DFT results

NbS2, two-dimensional structure; DFT (r2SCAN); density of states N(E) averaged over approximately EF ± 0.2 eV 0.607 states/eV per atom
LaLuAl2O6 (R32), (0001) biaxial strain, ε = -2.4%; DFT-PBE (remark: doubtful); harmonic average of the effective mass of holes over crystal directions 1.725 mₑ
ZnIn2 (I4/mcm), +1.6% uniaxial deformation along [001]; AM05; density of states N(E) averaged over approximately EF ± 0.2 eV 0.357 states/eV per atom
ordered Hf0.5Zr0.5C (R-3m), (0001) biaxial strain, ε = +3%; DFT-PBE; unit cell dimension a 3.409 Å; c lattice constant 31.90 Å; calculated density 9.117 g/cm^3; nearest-neighbor distance averaged over all atoms 2.371 Å; minimum distance from Zr to its nearest neighbors 2.381 Å; longest Zr–X distance (X = first-shell neighbor) 2.385 Å
YGaAl2N4 (C2/m), -0.5% uniaxial deformation along [100]; DFT (r2SCAN); harmonic average of the effective mass of holes over crystal directions 0.480 mₑ; strain-induced change in total energy 0.341 meV atom⁻¹; σ (uniaxial, tension positive) -2.098 GPa
Na4SbNbAs4 (I222); HSEsol; computed lowest direct bandgap 1.751 eV
MgZnO2 (P-4m2), -3% biaxial strain in the (001) plane; PBEsol0; computed lowest direct bandgap 4.414 eV [measured: MgZnO2 (alloy, P63mc): band gap = 4.5 eV (film)]
SiPCl (P1), -1.6% uniaxial deformation along [001]; r2SCAN+D3(BJ) (remark: doubtful); effective mass of electrons 0.88 mₑ
ordered Cd0.25Hg0.75S0.75Se0.25 (Amm2); hybrid DFT (HSE06); computed energy band gap 0.51 eV
Zn2SSe (P-4m2), +0.75% biaxial strain in the (110) plane; DFT-PBE; effective mass of electrons 0.13 mₑ
ordered PbZr0.5Ti0.5O3 (Pmm2); DFT-PBE; low-frequency dielectric constant 144.9 [measured: PbZr0.5Ti0.5O3 (alloy, P4mm): static permittivity = 641 (298 K, capacitance bridge)]
CoCd5O6 (P3m1); DFT-PBEsol; spin polarization around the Fermi energy -83.27 %; maximum site-projected spin moment 2.584 μB